{"compound": "BaSrAgBi", "space_group": "F-43m, #216", "method": "DFT-PBEsol", "volume [Å³/atom]": 33.2}
{"compound": "C8H6O4", "space_group": "P-1, #2", "system": "at 1 GPa", "method": "rev-vdW-DF2", "volume [Å³/atom]": 8.8, "expt.": "C8H6O4 (P-1) at ambient pressure: volume = 9.85 Å³/atom (298 K, diffraction)"}
{"compound": "CaAuAs", "space_group": "P-6m2, #187", "system": "ε_[1-100] = -1.2%, uniaxial", "method": "MS-PBEl", "volume [Å³/atom]": 23.1}
{"compound": "Hg3Zn3Se4Te2", "space_group": "P3m1, #156", "system": "+1% isotropic strain within the (0001) plane", "method": "DFT-r2SCAN", "volume [Å³/atom]": 28.3}
{"compound": "Ti4Ir2Si3Ge", "space_group": "Immm", "method": "DFT-PBEsol", "volume [Å³/atom]": 14.6}
{"compound": "Hg2Cd2S3Te", "space_group": "P4mm, #99", "method": "DFT-r2SCAN", "volume [Å³/atom]": 24.1}
{"compound": "Sn2GeSe6", "space_group": "R-3, #148", "method": "rev-vdW-DF2", "volume [Å³/atom]": 25.1}
{"compound": "Zr6CN4O", "space_group": "C2", "system": "+1.5% biaxial strain in the (001) plane", "method": "PET-OMat-S (machine-learned potential)", "volume [Å³/atom]": 12.6}
{"compound": "FeCo10Ni", "space_group": "Pmm2, #25", "system": "at 5 GPa", "method": "DFT-HSE06", "remark": "doubtful: the cell isn't fully relaxed", "volume [Å³/atom]": 11.3}
{"compound": "Cs2LiYI6", "space_group": "Fm-3m", "system": "+1% uniaxial strain along [110]", "method": "DFT-PBEsol", "volume [Å³/atom]": 41.2}
{"compound": "Al4Zr2C5", "space_group": "R-3m, #166", "system": "-0.75% isotropic strain within the (10-10) plane", "method": "DFT-PBEsol", "volume [Å³/atom]": 11.8, "expt.": "unstrained Al4Zr2C5 (R3m): volume = 11.86 Å³/atom (diffraction)"}
{"compound": "AgCuHgSnSe4", "space_group": "Ama2", "method": "DFT-PBEsol", "volume [Å³/atom]": 25.7}
{"compound": "Ba3SrRh2O9", "space_group": "P-3m1, #164", "system": "at 3 GPa", "method": "DFT-r2SCAN", "volume [Å³/atom]": 15.1}
{"compound": "Au4Cu3In", "space_group": "I4/mmm", "system": "+0.8% uniaxial strain along [100]", "method": "DFT-PBEsol", "volume [Å³/atom]": 15.4}
{"compound": "Mg4PdCu2", "space_group": "R-3m, #166", "method": "PET-OMat-S (machine-learned potential)", "volume [Å³/atom]": 17.5}
{"compound": "CoTeBr", "space_group": "P3m1, #156", "method": "rev-vdW-DF2", "volume [Å³/atom]": 23.1}
{"compound": "SnO", "space_group": "Pca21", "method": "r2SCAN+rVV10", "volume [Å³/atom]": 19.0, "expt.": "SnO (P4/nmm): volume = 17.48 Å³/atom (diffraction)"}
{"compound": "Ba2CdF6", "space_group": "I4/mmm, #139", "method": "DFT-r2SCAN", "volume [Å³/atom]": 16.6}
{"compound": "NaAlO2", "space_group": "P63/mmc", "method": "DFT-r2SCAN", "volume [Å³/atom]": 11.1}
{"compound": "Pb2Sn3HgTe6", "space_group": "C2/m, #12", "method": "DFT-r2SCAN", "volume [Å³/atom]": 32.5}
{"compound": "C13H11Br2N2Sb", "space_group": "Cm, #8", "system": "at 8 GPa", "method": "BEEF-vdW", "remark": "doubtful: the cell isn't fully relaxed", "volume [Å³/atom]": 9.6, "expt.": "C13H11Br2N2Sb (Cm) at ambient pressure: volume = 12.23 Å³/atom (120 K, diffraction)"}
{"compound": "BaIn6Pb2", "space_group": "P4/mmm", "method": "r2SCAN+SOC", "volume [Å³/atom]": 30.4}
{"compound": "HfZrS2Se2", "space_group": "Cm, #8", "method": "r2SCAN+rVV10", "volume [Å³/atom]": 24.0}
{"compound": "Ca3PbSe4", "space_group": "P4/mmm, #123", "method": "DFT-HSE06", "volume [Å³/atom]": 27.2}